Formula; Symmetry; System; Functional; Result; measured
AgAsSeS; R3m; -; PET-OMAD-S (machine-learned potential); V/N 19.4 Å³ per atom; -
C8H4Br2O2; C2/c; -; LDA; formation energy from the elements -0.16 eV atom⁻¹; -
orthorhombic Co3AlCu2; Amm2, orthorhombic; -; PBEsol; formation energy from the elements -0.06 eV atom⁻¹; -
Te; Pm-3m; at 1.5 GPa; r2SCAN; V/N 31.6 Å³ per atom; Te (P3121) at ambient pressure: volume = 34.00 Å³/atom (diffraction)
cubic TaNiCo4; F-43m, cubic; at the lattice parameters of TaIrCo4; optB88-vdW; magnetic moment 0.69 Bohr magnetons per atom; -
rhombohedral CdBi2S4; R-3m, rhombohedral; -; LDA (VWN); CBM effective mass 0.21 m_e; -
monoclinic Hf2PtNiSi4; Pm, monoclinic; -; r2SCAN; "lattice parameter along the a axis 5.207 angstrom; cell length b 3.922 angstrom; lattice parameter c 5.757 angstrom; crystallographic density D_x 10.21 g/cm^3; mean nearest-neighbour distance 2.503 angstrom; lattice angle β of the conventional cell 91.27 degrees"; -
tetragonal V2Ag5; I4/mmm, tetragonal; -; PBEsol+DMFT; "largest paramagnetic-state d-shell local moment at long times 0.554 μ_B; largest instantaneous d-electron local moment 2.054 μ_B; quasiparticle mass enhancement 1/Z 1.454"; -
orthorhombic TiNbAl6; Cmme, orthorhombic; 6 GPa; PBEsol; average DOS within approximately ±0.4 eV of the Fermi level 0.301 states/eV per atom; -
tetragonal Mn2Fe5Pt; P4mm, tetragonal; -; vdW-DF2; magnetic moment 1.95 Bohr magnetons per atom; -
tetragonal IrPtAg3Al5; P4mm, tetragonal; -; LDA; average DOS within approximately ±0.2 eV of the Fermi level 0.305 states/eV per atom; -
MgLi2SnSe4; I-4; -; HSE06; formation energy from the elements -1.07 eV atom⁻¹; -
VHfS4; I-4; spins ferromagnetic; r2SCAN; "spin polarisation of the electronic states near the Fermi level 98.71 %; max. atomic spin moment m_s 0.987 μ_B"; -
monoclinic Mo5CrN6; C2/m, monoclinic; -; r²SCAN+rVV10; magnetic moment 0.27 Bohr magnetons per atom; -
tetragonal Pt3HgIn2; P4/mmm, tetragonal; biaxially strained by +3% in the (001) plane; r2SCAN; out-of-plane strain normal to (001) -5.291 %; -
Ga2Al4N3P3; Cm; -1% biaxial strain in the (100) plane; r2SCAN; calculated band-gap energy 0.55 eV; -